Task: estimate the r²SCAN result for a (001) slab of KPt3Ga4 (P4/mmm, no. 123).
Answer: surface formation energy 0.57 J m⁻²

Q: What does r²SCAN give for a (0001) slab of ScW2Mo (P3m1, no. 156)?
A: The surface formation energy is 2.48 J m⁻².

Q: What does r²SCAN give for YbPd2Sn (Fm-3m) (remark: the magnetic order is undecided)?
A: The maximum on-site magnetic moment is 0.41 μ_B, the saturation magnetization is 0.06 T, the absolute spin polarisation at the Fermi level is 72 % and the energy change from FM to the most stable non-FM ordering is 2 meV per magnetic atom.
In experiments on YbPd2Sn (Fm-3m), the ordered moment is 1.4 μB (for Yb, 0.03 K, powder neutron diffraction).

Task: estimate the r²SCAN+rVV10 result for a (11-20) slab of K6PdI4 (R-3c, no. 167).
Answer: ionization potential (IP) 2.64 eV

Task: estimate the r²SCAN result for TiO2 (C2/m).
Answer: shear modulus of elasticity 68 GPa and Young's modulus of elasticity 181 GPa
Experimentally, TiO2 (phase not stated) has a Young's modulus of 276 GPa. Experimentally, TiO2 (rutile, P42/mnm) has a shear modulus of 111 GPa.

Task: estimate the r²SCAN result for Hf4C3 (Pm-3m, no. 221).
Answer: formation energy from the elements -0.85 eV/atom

Q: What does r²SCAN give for a (001) slab of Nb3Ni2Si (Imma, no. 74) (no spin)?
A: The surface formation energy is 2.54 J m⁻².

Q: What does GGA-PBEsol give for Ni2InSn2Sb (R-3m, no. 166)?
A: The formation energy from the elements is -0.19 eV/atom.

Q: What does r²SCAN+rVV10 give for a (001) slab of Sc4Cr5MoO24 (P1, no. 1)?
A: The semi-local DFT electron affinity (EA) is 6.95 eV and the semilocal IP is 9.03 eV.

Q: What does r²SCAN give for a (112) slab of Ca7Cu8ZnO16 (P4mm, no. 99)?
A: The surface formation energy is 1.13 J m⁻².

Task: estimate the r²SCANh result for PdTi7Si16O48 (P1).
Answer: formation energy from the elements -2.95 eV/atom

Q: What does r²SCAN+rVV10 give for Ag2CdGeTeSe3 (Cm, no. 8)?
A: The theoretical density is 5.84 g/cm^3, the E_hull (compound itself excluded from the hull) is 40 meV per atom and the energy of cohesion is 3.08 eV/atom.

Task: estimate the r²SCAN result for YBiO4 (I4_1/amd, no. 141).
Answer: formation energy from the elements -2.01 eV/atom

Task: estimate the r²SCAN+rVV10, against HSE06's band edges result for beryllium incorporated on the aluminum sublattice in ZnAl6As4Se4 (P-42_1m, no. 113).
Answer: deepest defect level measured from the nearest band edge 0.10 eV and depth of the impurity acceptor level above the top of the valence band 0.10 eV

Task: estimate the HSE result for CaLa23V7BO48 (Pm, no. 6).
Answer: calculated band-gap energy 2.16 eV

Q: What does r²SCAN+U give for Li3FeO4 (I-43m, no. 217)?
A: The magnetic moment per atom is 0.00 Bohr magnetons per atom.